Computed values

## calcium gadolinium aluminate (CaGdAlO4) [Cmcm]
DFT (r2SCAN) results
calculated band gap: 3.8 eV
measured: CaGdAlO4 (I4/mmm): band gap = 4.5 eV (single crystal)

## CaTe2O7 [P2_12_12_1]
hybrid DFT (HSE06) results
calculated band gap: 3.6 eV

## wurtzite-derived Mg2SbN3
DD-r2SCANH with spin-orbit coupling results
calculated band gap: 3.4 eV

## Ge2WO2F6 [Pc]
hybrid DFT (HSE06) results
calculated band gap: 4.2 eV

## Ce4CuO9 [Fmmm]
hybrid DFT (HSE06) results
calculated band gap: 2.7 eV

## Be2MgTe3 [Cc]
hybrid DFT (HSE06) results
calculated band gap: 3.2 eV

## Sn8Zn7Cu15PbAgS32 [P1]
r2SCANh results
calculated band gap: 1.0 eV

## KHTe2O6F2 [P1]
hybrid DFT (HSE06) results
calculated band gap: 4.5 eV

## Al3Ga6InMg5Te20 [C2]
hybrid DFT (HSE06) results
calculated band gap: 2.0 eV

## Ac4TeSeS4 [P-3m1]
r2SCAN+rVV10 results
calculated band gap: 2.7 eV

## Ba3SiO [Pnma]
hybrid DFT (HSE06) results
calculated band gap: 0.7 eV
measured: band gap = 0.62 eV (orthorhombic inverse perovskite, ceramic, 300 K, diffuse reflectance)

## tungsten telluride (WTe2) [C2/m]
hybrid DFT (HSE06) results
calculated band gap: 0.0 eV
measured: WTe2 (1T', 6-layer polytype): band gap = 0.06 eV (quantum spin Hall monolayer on bilayer graphene/6H-SiC, ARPES)

## silver(I,III) oxide (AgO) [I4_1/a]
DFT (r2SCAN) results
calculated band gap: 0.2 eV
measured: AgO (monoclinic, P21/c): band gap = 0.7 eV

## CdHSF [Pmn2_1]
G0W0 with spin-orbit coupling results
calculated band gap: 3.3 eV

## ZnMgSr3As2Se2 [R3m]
hybrid DFT (HSE06) results
calculated band gap: 1.8 eV

## zinc orthoborate (Zn3(BO3)2) [R3c], start: HSE06
GW (G₀W₀@HSE06) results
calculated band gap: 6.1 eV